Simulation summary

Crystal  Space group  System  Functional  Remark  Result  experimental value
chalcopyrite CdGeAs2  I-42d  -  r2SCAN+rVV10  -  density 5.58 g/cm^3; energy above the lowest-energy combination of other phases -15 meV per atom; cohesive energy 3.01 eV atom⁻¹  density = 5.6 g/cm³ (chalcopyrite, 298 K, crystalline)
Zn$_{2}$Sb$_{2}$Te$_{5}$  R$\bar{3}$m, No. 166  -  HSEsol  -  formation energy from the elements -0.28 eV atom⁻¹  -
AuRuF$_{7}$  P$\bar{1}$, No. 2  -  r2SCAN+rVV10  -  net magnetic moment μ 0.00 μB/atom  -
NaLi12Ni4CuN6  P-3m1  -  r2SCAN  -  net magnetic moment μ 0.00 μB/atom  -
Fe$_{2}$TcO$_{5}$  P$\bar{3}$c1, No. 165  -  r2SCAN+U  -  net magnetic moment μ 0.00 μB/atom  -
MnNiGe  F$\bar{4}$3m, No. 216  -  r2SCAN  -  V/N 14.5 Å^3/atom  -
Fe$_{4}$Co$_{3}$Ni  P4/mmm, No. 123  (301) slab  r2SCAN  -  surface energy per unit area 2.57 J m⁻²  -
Ba$_{2}$Si(BF$_{4}$)$_{2}$F$_{6}$  P1, No. 1  -  r2SCAN  -  G-modulus 17 GPa; Young's modulus E 44 GPa  -
MoS$_{2}$ (molybdenum disulfide)  P$\bar{6}$m2, No. 187  -  r2SCAN+D4  -  formation energy from the elements -0.97 eV atom⁻¹  MoS2 (P63/mmc): formation enthalpy = -275.7 kJ/mol (298 K)
Cu$_{3}$VO$_{4}$ (copper(I) vanadate)  C2/c, No. 15  (10$\bar{1}$) slab  r2SCAN  may be polar  surface energy per unit area 0.64 J m⁻²  -
ZrTe (zirconium monotelluride)  I4$_{1}$md, No. 109  -  the RPA on formation and cohesion (on r2SCAN's orbitals)  from hcp Zr  compound formation energy from RPA total energies -1.05 eV atom⁻¹  -
ZnSnO  R3m, No. 160  -  r2SCAN+rVV10  -  density 6.65 g/cm^3; energy above the lowest-energy combination of other phases 243 meV per atom; cohesive energy 3.53 eV atom⁻¹; N(E$_{F}$) 0.19 per eV per atom  -
BaLaMoReO$_{6}$  C2/m, No. 12  -  HSE06  -  formation energy from the elements -2.40 eV atom⁻¹  -
Cm4CN  P4122  -  r2SCAN+rVV10  -  computed energy band gap 0.00 eV  -
GaNbO$_{2}$  P2$_{1}$, No. 4  spin polarization neglected  r2SCAN  -  V/N 13.7 Å^3/atom  -
NiPd$_{4}$Au$_{6}$  C2/m, No. 12  -  PBEsol  -  bulk modulus B 189 GPa  -
Be2SeS  I-42d  -  r2SCAN  -  computed energy band gap 3.27 eV  -
Mn2Fe5  P-1  (201) surface  r2SCAN  -  vacuum work function 4.46 eV  -
Cu$_{3}$TaSe$_{3}$S  R3m, No. 160  -  HSE06  -  computed E$_{g}$^dir 3.10 eV; computed band gap with SOC 2.47 eV  -
B$_{2}$O$_{3}$ (boron oxide)  P6$_{1}$, No. 169  -  r2SCAN  -  formation energy from the elements -2.46 eV atom⁻¹  B2O3 (hexagonal, P3121): formation enthalpy = -1272.8 kJ/mol, or -2.6383 eV/atom (298 K)
Mo$_{9}$Si  I4$_{1}$/a, No. 88  -  r2SCAN  -  formation energy from the elements -0.05 eV atom⁻¹  -
ordered K$_{0.75}$Li$_{0.25}$Ge$_{0.5}$Si$_{0.5}$  Pnma, No. 62  (101) slab  r2SCAN  -  surface energy per unit area 0.33 J m⁻²  -
NaFeBr$_{4}$  P2$_{1}$2$_{1}$2$_{1}$, No. 19  -  r2SCAN+U+rVV10  -  formation energy from the elements -1.02 eV atom⁻¹  -
Mg$_{12}$Cd$_{2}$Zn$_{4}$Ni$_{3}$O$_{21}$  Cm, No. 8  -  r2SCAN+U  -  V/N 9.7 Å^3/atom  -